Calculated properties

LuPdAs in P63/mmc; a learned potential, Reuss's bound at 300 K, on a structure that the potential relaxed and DFT didn't; Reuss-averaged bulk modulus B<sub>R</sub> at 300 K (ML potential): 110.8 GPa
V3BN in Cmcm; a learned potential, Reuss's bound at 300 K, on a structure that the potential relaxed and DFT didn't; Reuss-averaged bulk modulus B<sub>R</sub> at 300 K (ML potential): 263.1 GPa
LiFe3PdP12 in R-3; a learned potential, Reuss's bound at 300 K, on a structure that the potential relaxed and DFT didn't; Reuss-averaged bulk modulus B<sub>R</sub> at 300 K (ML potential): 146.1 GPa
Li<sub>5</sub>NdB<sub>16</sub>O<sub>28</sub> in P1; a learned potential, Reuss's bound at 300 K, on a structure that the potential relaxed and DFT didn't; Reuss-averaged bulk modulus B<sub>R</sub> at 300 K (ML potential): 51.1 GPa
filled skutterudite BaOs<sub>4</sub>As<sub>12</sub>; a learned potential, Reuss's bound at 300 K, on a structure that the potential relaxed and DFT didn't; Reuss-averaged bulk modulus B<sub>R</sub> at 300 K (ML potential): 139.2 GPa
Sm<sub>2</sub>ThAlC in P4/mmm; PET-OMat, Reuss's bound at 300 K, on a structure that the potential relaxed and DFT didn't; Reuss-averaged bulk modulus B<sub>R</sub> at 300 K (ML potential): 73.3 GPa
Ni<sub>3</sub>FeO<sub>4</sub> in C2/m; a learned potential, Reuss's bound at 300 K, on a structure that the potential relaxed and DFT didn't; Reuss-averaged bulk modulus B<sub>R</sub> at 300 K (ML potential): 193 GPa
DyRhBi in Pnma; a learned potential, Reuss's bound at 300 K, on a structure that the potential relaxed and DFT didn't; Reuss-averaged bulk modulus B<sub>R</sub> at 300 K (ML potential): 101.2 GPa
yttrium(III) sulfide (Y<sub>2</sub>S<sub>3</sub>) in R-3c; PET-OMat, Reuss's bound at 300 K (on a structure that the potential relaxed and DFT didn't); Reuss-averaged bulk modulus B<sub>R</sub> at 300 K (ML potential): 68 GPa
K<sub>4</sub>OBr<sub>2</sub> in C2/m; PET-MAD, Reuss's bound at 300 K, on a structure that the potential relaxed and DFT didn't; Reuss-averaged bulk modulus B<sub>R</sub> at 300 K (ML potential): 11.7 GPa
cadmium indium sulfide (CdIn<sub>2</sub>S<sub>4</sub>) in I-4; PET-OMAD, Reuss's bound at 300 K (on a structure that the potential relaxed and DFT didn't); Reuss-averaged bulk modulus B<sub>R</sub> at 300 K (ML potential): 28 GPa [measured: CdIn2S4 (Fd-3m): bulk modulus 78 GPa (powder, high-pressure X-ray diffraction)]
LaCo5P3 in Cmcm; a learned potential, Reuss's bound at 300 K, on a structure that the potential relaxed and DFT didn't; Reuss-averaged bulk modulus B<sub>R</sub> at 300 K (ML potential): 176.7 GPa
Tl2Ba2O3 in I213; a learned potential, Reuss's bound at 300 K, on a structure that the potential relaxed and DFT didn't; Reuss-averaged bulk modulus B<sub>R</sub> at 300 K (ML potential): 53.2 GPa